Within r2SCAN, Li4SrYb2P4 (Immm) is found to have an enthalpy of formation of -1.10 eV per atom.
Within r2SCAN, Pt3InB (R-3m) is found to have an enthalpy of formation of -0.44 eV per atom.
Within r2SCAN, Eu2Mo3O10(SeO3)2·H2O (P21/m) is found to have an enthalpy of formation of -1.95 eV per atom.
NbNi6Sb (Pmm2) was studied in r2SCAN, where its enthalpy of formation equals -0.15 eV per atom.
Within r2SCAN, Zr3TiIn (Cmcm) is found to have an enthalpy of formation of -0.17 eV per atom.
Within r2SCAN, Cs2KCdF6 (Fm-3m) is found to have an enthalpy of formation of -2.57 eV per atom.
KYMo2O8 (Pbcn) was studied in r2SCAN, where its enthalpy of formation equals -2.64 eV per atom.
delta-RbPbI3 was studied in r2SCAN+rVV10, where its enthalpy of formation equals -1.15 eV per atom.
Ba4GaAs4 (P42/nmc) was studied in r2SCAN+rVV10, where its enthalpy of formation equals -1.19 eV per atom.
Within r2SCAN, Zr6CON (P42nm) is found to have an enthalpy of formation of -1.36 eV per atom.
Rb4Ce3YSe8 (R-3m) was studied in r2SCAN+rVV10, where its enthalpy of formation equals -2.02 eV per atom.
CaLa4Co2 (P-1) was studied in r2SCAN, where its enthalpy of formation equals 0.06 eV per atom.
PtSi (P63/mmc) was studied in r2SCAN, where its enthalpy of formation equals -0.59 eV per atom. Experimentally, PtSi (Pnma) has a formation enthalpy of -120 kJ/mol (298.15 K).
MnNi6In (P4/mmm) was studied in r2SCAN, where its enthalpy of formation equals -0.11 eV per atom.
Within r2SCAN, ScPt12Sn3 (P4/mmm) is found to have an enthalpy of formation of -0.58 eV per atom.
Within r2SCAN, Y6Sn2ON (Fm-3m) is found to have an enthalpy of formation of -1.40 eV per atom.